According to DFT (PBE), Ba2NF (space group P-3m1) (+4.5% biaxial strain in the (0001) plane, other dimensions held) has a directional harmonic mean hole mass ⟨1/m$_{h}$*⟩⁻¹ of 3.029 mₑ, an E(ε) − E(0) of 31.68 meV/atom and an average in-plane stress (tensile positive) of 4.533 GPa.
At the DFT (LDA) level, 3C-carborundum shows an energy per atom referenced to the P3m1 structure of -804.2 meV/atom.
According to DFT (PBEsol), W$_{6}$Ir$_{5}$Pt (space group Pmm2, No. 25) (10 GPa) has an average volume per atom of 14 Å³ per atom.
At the B3LYP level, ilmenite sodium metaantimonate shows a calculated electronic band gap of 4.9 eV. In experiments on NaSbO3 (R-3), the band gap is 3.6 eV (ilmenite).
At the hybrid DFT (HSE06) level, MoSO6 (space group Pmn21) (at 1.5 GPa) (remark: doubtful: the gap is so narrow that the bands may be crossed or inverted) shows a calculated smallest direct gap of 0.559 eV.
At the DFT (r2SCAN) level, KPdFeF$_{5}$ (space group Imma, No. 74) shows a maximum local spin moment of 3.800 Bohr magnetons.
At the DFT (PBE) level, lithium indate (space group P$\bar{6}$m2, No. 187) (4 GPa, relaxed from P$\bar{6}$m2) shows an average volume per atom of 12 Å³ per atom.
According to DFT (PBEsol), Hf2Li (space group I4/mmm) (remark: without LO-TO splitting) has a highest-frequency Γ mode without LO–TO splitting of 375 cm-1.
According to DFT (r2SCAN), Cu$_{2}$AgAl (space group Fm$\bar{3}$m, No. 225) has a density of states within about 0.2 eV of the Fermi energy of 0.253 states/eV per atom and a mean magnitude of the group velocity on the Fermi surface of 13.05 10⁵ m/s.
According to revPBE+D3, zincblende gallium mononitride (space group F$\bar{4}$3m, No. 216) ([001] axis strained by +2.4%, remaining dimensions unchanged) has a minimum optical phonon frequency ω$_{min}$ at the Γ point (imaginary modes negative) of 551.5 cm-1.
At the MACE-MPA-0 (machine-learned potential) level, rhombohedral LaOF (space group R-3m) shows an energy per atom referenced to the P4/nmm structure of 5.38 meV/atom.
According to DFT (PBEsol), cobalt metal (space group Fm$\bar{3}$m, No. 225) has an elastic stiffness c12 of 192.9 GPa, an elastic stiffness c44 of 162.7 GPa, a maximum local spin moment of 1.612 Bohr magnetons, a polycrystalline Poisson's ratio ν (Hill average) of 0.293, a longitudinal sound speed in the polycrystalline material of 6.424 km s⁻¹ and a transverse acoustic velocity v$_{T}$ in polycrystalline form of 3.475 km s⁻¹. In experiments on it, the C12 is 160 GPa (298 K), the C44 is 92 GPa (298 K) and the Poisson's ratio is 0.337 (β (fcc), 298 K). In experiments on Co (P63/mmc), the longitudinal speed of sound is 5.73 km/s (298 K) and the transverse speed of sound is 3.04 km/s (polycrystal). In experiments on Co (cubic close-packed (fcc), nanocrystalline, Fm-3m), the ordered moment is 1.8 μB (film, 21.6 nm, for Co, 300 K, SQUID magnetometry).